DFT results

TASK run on RbLaS2 (space group R-3m) finished: theoretical minimum direct band gap = 4.210 eV
HSE06@PBE run on wurtzite cadmium sulphide (space group P6₃mc), under 4.5 GPa finished: theoretical minimum direct band gap = 2.275 eV [observed: CdS (P63mc) at ambient pressure: band gap 2.42 eV]
GGA-PBEsol run on cubic BAs (space group F-43m), +1.5% biaxial strain in the (001) plane finished: incompressibility = 128 GPa [observed: unstrained BAs (zinc blende, F-43m): bulk modulus 148 GPa]
GGA-PBEsol run on Mg2RhAu (space group P4/mmm) finished: volume = 16 Å3/atom
HSE run on ordered AlAs₀.₅Sb₀.₅ (space group P4̄m2), +1.5% biaxial strain parallel to (001), zero out-of-plane strain finished: theoretical E_gap = 1.3 eV
MS2 run on NiSi₃P₄ (space group I4̄2m), +2% biaxial strain parallel to (001), zero out-of-plane strain finished: theoretical minimum direct band gap = 0.636 eV
GGA-PBEsol run on wurtzite InN (space group P63mc), +0.5% uniaxial strain along [0001] finished: polycrystalline shear modulus in the Voigt-Reuss-Hill approximation = 53.94 GPa, E_Hill = 142.7 GPa, stiffness matrix element C11 = 212.2 GPa, stiffness matrix element C12 = 104.6 GPa, stiffness matrix element C13 = 86.67 GPa, stiffness matrix element C33 = 225.9 GPa [observed: InN (P63mc): C11 225 GPa (film, grazing-incidence inelastic x-ray scattering), C13 108 GPa (film, grazing-incidence inelastic x-ray scattering), C33 265 GPa (film, grazing-incidence inelastic x-ray scattering); unstrained InN (P63mc): C12 104 GPa (298 K)]
GGA-PBEsol run on L12 LuAl₃ finished: DOS near EF (about ±0.2 eV) = 0.325 states/eV per atom, average Fermi velocity = 7.368 10⁵ m/s, Drude plasma energy ħω_p averaged over directions = 6.095 eV, direction-averaged ρλ = 12.52 10⁻¹⁶ Ω m²